Simulation summary

When unstrained InGaO3 (P63/mmc) is measured, the volume is 11.42 Å³/atom (diffraction). We ran GGA-PBE on InGaO$_{3}$ (R$\bar{3}$, rhombohedral) (+1.2% isotropic strain within the (0001) plane) and found that its volume per atom is 11.8 A^3/atom.
Experiment gives Ge (Fd-3m) a volume of 22.63 Å³/atom (298 K, diffraction). When 4H-Ge (P63/mmc) (started as P63/mmc) is calculated with GGA-PBE, the volume per atom is 24.2 A^3/atom.
In the lab, SrSnO3 (Pnma) shows a volume of 13.13 Å³/atom (diffraction). We ran PET-OMat-S (machine-learned potential) on cubic perovskite SrSnO$_{3}$ and found that its volume per atom is 13.9 A^3/atom.
We ran DFT-LDA on TaNbO$_{4}$ (Cmmm, orthorhombic) and found that its volume per atom is 11.6 A^3/atom.